{"compound": "W3Ag2", "space_group": "Fmmm", "system": "(010) surface, 8.9 Å film", "method": "MACE-MPA-0 (machine-learned potential)", "γ_surf [J m⁻²]": 1.89}
{"compound": "InCuSSe", "space_group": "R3m", "system": "(11-20) surface, 8.0 Å thick layer", "method": "GGA-PBE", "theoretical minimum direct energy gap [eV]": 0.372, "experimental value": "bulk InCuSSe (alloy, I-42d): band gap = 1.2 eV"}
{"compound": "VTiGe2", "space_group": "Imm2", "system": "(100) surface, 4.8 Å thick layer", "method": "GGA-PBE", "N(E) within ~0.2 eV of E_F [states/eV per atom]": 0.894}
{"compound": "scandium orthotantalate", "space_group": "C2/c", "method": "GGA-PBE", "average distance d_avg from Ta to the 4 nearest atoms [Å]": 1.924}
{"compound": "molybdenum sulfoselenide", "space_group": "P-3m1", "system": "Bi at the Mo position (BiMo) (next to 6 Se), 8.33% Bi substitution", "method": "DFT-LDA", "theoretical ε(lowest unoccupied) − ε(highest occupied) [eV]": 0.000}
{"compound": "PbCdTe2", "space_group": "R-3m", "method": "GGA-PBEsol", "remark": "doubtful", "N(E) within ~0.2 eV of E_F [states/eV per atom]": 0.123}
{"compound": "NiSiAs", "space_group": "F-43m", "system": "(110) surface, 7.9 Å thick layer", "method": "r2SCAN meta-GGA", "remark": "doubtful: it includes the strain energy of another functional's geometry", "γ_surf [J m⁻²]": 0.57}
{"compound": "cobaltous iodide", "space_group": "P-3m1", "system": "freestanding sheet, N = 2 layers", "method": "DFT-LDA", "net magnetization [μ_B/atom]": 0.45}
{"compound": "cupric sulfate", "space_group": "Cmcm", "method": "GGA-PBEsol", "E_f [eV per atom]": -1.14, "experimental value": "CuSO4 (chalcocyanite, Pnma): formation enthalpy = -184.36 kcal/mol"}
{"compound": "Cd3SSeTe", "space_group": "Imm2", "method": "GGA-PBE", "E_f [eV per atom]": -0.56}
{"compound": "AlIn4P5", "space_group": "I-4", "system": "Ge at the P position (GeP) (next to 4 In), 1 out of 15", "method": "PET-MAD-S 1.6 (machine-learned potential)", "substitution energy [eV]": 1.52}
{"compound": "Ga6P5As", "space_group": "P3m1", "system": "neutral vacant Ga site (VGa) (site 6 of 6), 36-atom supercell, referenced to the pure elements", "method": "GGA-PBEsol", "remark": "doubtful", "formation enthalpy [eV]": 2.95}
{"compound": "chalcopyrite copper indium selenide", "system": "(110) surface, 8.2 Å thick layer", "method": "HSE06 hybrid DFT", "ionization potential (IP) [eV]": 5.69, "experimental value": "CuInSe2 (I-42d): ionisation energy = 5.65 eV (single crystal, (011) face, photoelectron spectroscopy)"}
{"compound": "SnSi3C4", "space_group": "P3m1", "system": "neutral vacant Sn site (VSn), 32-atom supercell, -1.5% in-plane biaxial strain, (0001)-oriented in the ordered crystal's frame", "method": "PBE+D3(BJ)", "remark": "doubtful: the moment doesn't fit the electron count, so bands are partly filled on this k-mesh", "net μ_spin per cell [Bohr magnetons]": 0.994, "maximum site-projected spin moment [Bohr magnetons]": 0.325}
{"compound": "L21 InCu2Sc", "system": "(110) surface, 8.9 Å thick layer", "method": "MACE-MPA-0 (machine-learned potential)", "γ_surf [J m⁻²]": 1.16}
{"compound": "Zn2Mg4O5Cl", "space_group": "P3m1", "system": "pair in the far arrangement", "method": "optB88-vdW", "remark": "doubtful: it includes the strain energy of another functional's geometry", "pair interaction energy E_int (negative values indicate attraction) [eV]": 0.648}